Calculated properties

With BEEF-vdW, we obtain for Mg3Cd3Zn4Sn2 (I4/mmm) a density of states within about 0.4 eV of the Fermi level of 0.370 states/eV per atom.

As measured, unstrained ZrS (NaCl type, Fm-3m) has a band gap of 0 eV (a metal, no gap). With rSCAN, we obtain for ZrS (No. 129) (+0.8% equibiaxial strain in (110)) a computed band gap of 0.00 eV.

When GaN (P63mc) at ambient pressure is measured, the thermal conductivity is 210 W/(m K) (300 K). With PBEsol, we obtain for zinc-blende GaN (F-43m) (at 4 GPa) a mean lattice thermal conductivity at 300 K of 231.3 W/(m K) and a mean lattice thermal conductivity at 300 K with a single isotope of each element of 316.9 W/(m K).

With PBEsol, we obtain for W5Mo3 (No. 115) a bulk modulus of 301 GPa.

With LDA, we obtain for Mg3ZnO4 (C2/m) (-0.8% biaxial strain in the (010) plane) a computed band gap of 3.42 eV.

As measured, C (Fd-3m) has a volume of 5.67 Å³/atom (293 K, diffraction). With LDA, we obtain for cubic diamond (C) a volume of 5.6 Å³/atom.

Calculations on NaLiH4O2BrI (No. 6) (2 GPa) with LDA yield a lowest optical phonon at the zone centre (negative if imaginary) of 67.44 cm⁻¹, a mean electronic relative permittivity of 3.248 and a long-wavelength refractive index (mean over directions) of 1.802.

With LMBJ, we obtain for Mg3BN3 (No. 123) a mean electron effective mass of 0.37 m_e.

Calculations on RbCu4S3 (No. 123) with HSE06 yield a computed band gap of 0.00 eV.

Calculations on MgGa2Se3Te (No. 1) with r2SCAN yield a formation energy of -0.84 eV/atom.

Calculations on Au2AgZn4 (R-3m) with PBEsol yield a density of states within about 0.2 eV of the Fermi level of 0.263 states/eV per atom, a shear modulus (Hill average) of 23.48 GPa, a Young's modulus (Hill average) of 65.83 GPa, an elastic constant C11 of 165.4 GPa, an elastic constant C12 of 110.3 GPa and an elastic constant C13 of 79.23 GPa.

With LDA+SOC, we obtain for TiAl2 (No. 191) a density of states within about 0.2 eV of the Fermi level of 1.050 states/eV per atom.

Calculations on RbIrS2 (R3m) (on the lattice of CsIrS2) with PBEsol yield a lowest optical phonon at the zone centre (negative if imaginary) of 65.77 cm⁻¹.

With HISS+SOC, we obtain for Be3Hg2Se3Te2 (Cm) a computed band gap of 1.55 eV.

With HSE06, we obtain for Ga5P4Bi (No. 160) a density of states within about 0.2 eV of the Fermi level of 0.052 states/eV per atom.

Calculations on Pd5Ag3 (No. 65) with PBEsol+DMFT yield a largest lasting moment of a d shell in the paramagnet of 0.064 μB, a largest instantaneous moment of a d shell of 0.637 μB and a mass enhancement of the quasiparticles of 1.105.

Calculations on GaNbO4 (No. 12) (+1.5% equibiaxial strain in (001)) with WC yield a computed smallest direct gap of 3.715 eV.

With HSE06, we obtain for Ba3NbSn2O9 (No. 164) a lowest optical phonon at the zone centre (negative if imaginary) of -76.90 cm⁻¹.

Calculations on MoPtNi2 (No. 139) with rev-vdW-DF2 yield a formation energy of -0.15 eV/atom.

Calculations on YInGe2O7 (C2) with r2SCAN yield a hole mass (harmonic mean over directions) of 1.468 m_e and a highest zone-centre vibration of the computed cell of 918.3 cm⁻¹.

Calculations on Ba2Cd2O2SeTe (No. 156) with r2SCAN (remark: without LO-TO splitting) yield a highest zone-center phonon frequency of 504 cm-1.

As measured, unstrained SnS2 (P-3m1) has a smallest direct gap of 2.88 eV (optical measurement). With SCAN+rVV10, we obtain for 2H-SnS2 (under +2.4% shear between [0001] and [11-20]) a computed smallest direct gap of 2.187 eV.

With SOGGA11, we obtain for Ga2NP (P3m1) (on the lattice of Ga2NAs) a lowest optical phonon at the zone centre (negative if imaginary) of 13.97 cm⁻¹.

Calculations on V3Mo3Pd2 (No. 155) with r2SCAN yield a volume of 14.5 Å³/atom.